Computed values

crystal & space group & system & measured & method & theoretical E_g [eV] \\
\hline
silver tetrathiophosphate (Ag3PS4) & R3 & - & Ag3PS4 (Pmn21): optical gap = 2.43 eV (at room temperature, by diffuse reflectance) & r²SCANh & 2.08 \\
IrTeCl & C2/m & start: r²SCAN & - & GW (G₀W₀@r²SCAN) & 1.65 \\
NaLiO & P4/nmm & - & - & r²SCAN & 4.21 \\
PbGeS3 & P21/c & - & band gap = 2.57 eV (monoclinic) & HSE06 & 2.70 \\
LiFeSn & P4/nmm & - & - & PBEsol & 0.00 \\
vanadium difluoride (VF2) & P-3m1 & - & - & r²SCAN+U & 2.85 \\
PbHfF6 & Cmme & - & - & HSE06 & 6.71 \\
LiTl4GaO4 & I-4 & - & - & HSE06 & 2.21 \\
MoPt3 & P63/mmc & - & - & PBE & 0.00 \\
KBa2LaS4 & Cmmm & - & - & HSE06 & 3.22 \\
Li2ZnSi4 & I-4 & - & - & HSE06 & 0.56 \\
In2Te3 & Cc & - & In2Te3 (α, F-43m): band gap = 1.2 eV (0 K) & HSEsol & 1.30 \\